Simulation summary

Q: What does rigid-ion Morse (force field) give for SnSiO4 (#65)?
A: The volume is 10.1 Å³/atom.

Q: What does DFT (LDA) give for ZnSnO2 (#99)?
A: The harmonic mean of the directional hole effective masses is 0.617 m₀.

Task: estimate the DFT-PBEsol result for MgHgPBr (#160).
Answer: formation enthalpy -0.45 eV atom⁻¹

Task: estimate the SCAN result for YLuO3 (R32) (remark: doubtful: it includes the strain energy of another functional's geometry).
Answer: formation enthalpy -3.89 eV atom⁻¹

Q: What does rigid-ion Morse (force field) give for cubic BaZrO3 (Pm-3m) (at 8 GPa, started as P4mm)?
A: The volume is 14.2 Å³/atom.
Experiment gives BaZrO3 (Pm-3m) at ambient pressure a volume of 14.73 Å³/atom (diffraction).

Q: What does HSE06@PBE give for CaCN2 (#166)?
A: The theoretical bandgap is 4.74 eV.

Q: What does PET-OMAD-S (machine-learned potential) give for SnAl2 (#58) (remark: doubtful: it relaxed to a cell whose proportions differ from the given one's by over 8%)?
A: The lowest q = 0 optical phonon frequency ν_opt (minus sign if imaginary) is -36.94 1/cm.

Q: What does GFN1-xTB (tight binding) give for TaSi3C4 (#156)?
A: The bulk modulus B_0 is 180 GPa.

Task: estimate the DFT-PBEsol result for Ge2Sn (Imm2) (remark: doubtful).
Answer: electronic density of states near the Fermi level (within about 0.2 eV) 0.052 states/eV per atom

Q: What does GFN1-xTB (tight binding) give for Ga3PAs2 (#8)?
A: The lowest q = 0 optical phonon frequency ν_opt (minus sign if imaginary) is 54.72 1/cm.

Task: estimate the DFT-r2SCAN result for TaNbRu6 (#123) (uniaxially strained by -1.5% along [100]).
Answer: volume 14.5 Å³/atom

Task: estimate the PBE+U result for AgRh3Fe2O8 (R3m).
Answer: formation enthalpy -1.21 eV atom⁻¹

Q: What does DFT-PBEsol give for FeCoB2 (#26) (-3.6% biaxial strain parallel to (001))?
A: The electronic density of states near the Fermi level (within about 0.2 eV) is 0.542 states/eV per atom, the spin polarization P close to the Fermi level is -56.63 %, the maximum spin magnetic moment on a single atom is 1.072 Bohr magnetons and the ⟨σ_∥⟩ (tension positive) is -19.07 GPa.

Task: estimate the DFT-PBE result for Sr2ScNbO6 (#38) (remark: doubtful).
Answer: m_e* 1.56 m₀

Q: What does DFT (LDA) give for In2Ga2AlN5 (Imm2) (+1% biaxial strain in the (001) plane)?
A: The harmonic mean of the directional hole effective masses is 0.274 m₀.

Q: What does PET-OMat-S (machine-learned potential) give for Hf2Nb (P-3m1)?
A: The lowest q = 0 optical phonon frequency ν_opt (minus sign if imaginary) is -68.11 1/cm.

Task: estimate the HSEsol result for Pb2TiHfO6 (#123).
Answer: theoretical E_g^dir 2.807 eV

Task: estimate the PET-OMAD-S (machine-learned potential) result for ε-Ag3Sn (+1.6% biaxial strain parallel to (001)).
Answer: volume 18.3 Å³/atom
Experiment gives unstrained Ag3Sn (Pmmn) a volume of 18.49 Å³/atom (diffraction).

Q: What does revTPSS give for HfWTe8 (P422)?
A: The electronic density of states near the Fermi level (within about 0.2 eV) is 0.296 states/eV per atom.

Q: What does DFT-HSE06 give for CuAu-I ordered InGaAs2?
A: The theoretical E_g^dir is 0.715 eV.
When Ga0.5In0.5As (alloy, F-43m) is measured, the band gap is 0.72 eV (polycrystal, 300 K, direct, n = 5e16 to 2.5e18 cm-3, photoconductivity).

Task: estimate the DFT (LDA) result for H2TaBiS6 (#146).
Answer: formation enthalpy -0.36 eV atom⁻¹

Q: What does DFT (LDA) give for RuNi3 (Pmmn) (+3.38% shear strain between [001] and [100])?
A: The electronic density of states near the Fermi level (within about 0.2 eV) is 1.751 states/eV per atom, the strain energy is 2.869 meV atom⁻¹ and the shear stress is 2.454 GPa.

Task: estimate the DFT-PBE result for zinc-blende CdS (#216) (uniaxially strained by +1.5% along [111]).
Answer: lowest q = 0 optical phonon frequency ν_opt (minus sign if imaginary) 214.1 1/cm

Q: What does SevenNet-0 (machine-learned potential) give for BaSrSnPbO6 (Pmm2)?
A: The volume is 15.3 Å³/atom.